Calculated properties

BiIn3O6 (bismuth indium oxide) in R3
functional: PBE
volume: 14.0 Å³/atom

ReO3-type WO3, +2% uniaxial strain along [001]
functional: MACE-MPA-0 (machine-learned potential)
volume: 14.6 Å³/atom
expt.: unstrained WO3 (P21/c): volume = 13.22 Å³/atom (diffraction)

NiCoSi4 (nickel cobalt silicide) in P4/mmm
functional: PBE
volume: 13.0 Å³/atom

SnSi2 (tin silicide) in Cm
functional: GFN1-xTB (tight binding)
volume: 24.8 Å³/atom

CdHgZnSe3 (cadmium mercury zinc selenide) in P3m1
functional: MACE-MPA-0 (machine-learned potential)
volume: 28.2 Å³/atom

2H-YCuO2, at 3 GPa
functional: PET-OMAD-S (machine-learned potential)
volume: 14.7 Å³/atom

Hg4ZnSeTe4 in I-4
functional: Stillinger-Weber (force field)
volume: 31.4 Å³/atom

Zn3S2Se in P3m1, -1.2% biaxial strain in the (11-20) plane
functional: Stillinger-Weber (force field)
volume: 20.6 Å³/atom

InHF2 in P4/mmm
functional: PBEsol
volume: 16.2 Å³/atom

Cr2CN in P-6m2
functional: SevenNet-l3i5 (machine-learned potential)
volume: 8.4 Å³/atom

intermetallic Tm2CoIn8 in P4/mmm
functional: PBE
volume: 23.2 Å³/atom

Li2CaSiO4 in I-42m, at 5 GPa
functional: rigid-ion Morse (force field)
volume: 10.0 Å³/atom
expt.: Li2CaSiO4 (I-42m) at ambient pressure: volume = 10.33 Å³/atom (diffraction)

intermetallic AuCuSn2 in P-3m1, +3% biaxial strain in the (0001) plane
functional: PET-OMat-S (machine-learned potential)
volume: 22.5 Å³/atom

Sn4ZnS5 (tin zinc sulfide) in I4/mmm
functional: PET-OMAD-S (machine-learned potential)
volume: 22.8 Å³/atom

Ge3Si in P3m1, -1.5% biaxial strain in the (0001) plane
functional: Tersoff (force field)
volume: 21.4 Å³/atom

Ta2VC3 (tantalum vanadium carbide) in P-3m1, -0.8% uniaxial strain along [0001]
functional: PBE
volume: 10.5 Å³/atom

Sn2SSe in R-3m
functional: PBE
volume: 26.3 Å³/atom

AlB3N2Sb2 in Cm
functional: PBEsol
volume: 12.9 Å³/atom

intermetallic NiAg3 in I4/mmm
functional: PBE
volume: 16.0 Å³/atom

Pb4SSe3 in P4/mmm, -4.5% uniaxial strain along [001]
functional: r2SCAN
volume: 27.7 Å³/atom

Cd4HgSe5 (cadmium mercury selenide) in P6_3mc
functional: PBEsol
volume: 28.4 Å³/atom

19H-SiC in P3m1
functional: PET-OMat-S (machine-learned potential)
volume: 10.5 Å³/atom
expt.: volume = 10.34 Å³/atom (diffraction)

YSc3Ga3N7 (yttrium scandium gallium nitride) in R3m
functional: PBEsol
volume: 10.9 Å³/atom

orthorhombic PtSi in Pnma
functional: r2SCAN
volume: 15.1 Å³/atom
expt.: volume = 14.79 Å³/atom (diffraction)

Cd2HgSeTe2 in P3m1, -0.75% biaxial strain in the (0001) plane
functional: r2SCAN
volume: 33.1 Å³/atom

CdZnPbGeO6 in R3
functional: MACE-MPA-0 (machine-learned potential)
volume: 12.3 Å³/atom

Cd2HgZnTe4 (cadmium mercury zinc telluride) in P3m1, P3m1 order with 20% unlike pairs
functional: Stillinger-Weber (force field)
volume: 32.4 Å³/atom

NbRuO4 (niobium ruthenium oxide) in Cmmm
functional: PBE
volume: 11.5 Å³/atom

LiZrS2 (lithium zirconium sulfide) in R3m
functional: PBE
volume: 18.3 Å³/atom

HfTi2Nb2N5 (hafnium titanium niobium nitride) in R-3m, +2.4% uniaxial strain along [11-20]
functional: PET-MAD-S 1.6 (machine-learned potential)
volume: 10.6 Å³/atom

GaAlSb2 (gallium aluminum antimonide) in R3m, -1.5% uniaxial strain along [11-20]
functional: PET-OMat-S (machine-learned potential)
volume: 29.9 Å³/atom

NiAl in Pnma
functional: PBEsol
volume: 11.9 Å³/atom
expt.: NiAl (Pm-3m): volume = 11.96 Å³/atom (diffraction)